## rock-salt aluminum antimonide in Fm-3m, No. 225
GGA-PBEsol results
volume per atom: 23 A^3/atom
experimental value: AlSb (F-43m): volume 28.86 Å³/atom (diffraction)

## HfWCo2 in P4/mmm, No. 123
GGA-PBEsol results
mass per unit volume: 14.54 g/cc
average nearest-neighbor distance: 2.611 Å
a-axis length: 2.788 Å
length of lattice vector c: 7.055 Å
mean distance between the cobalt site and the 14 closest atoms: 2.813 Å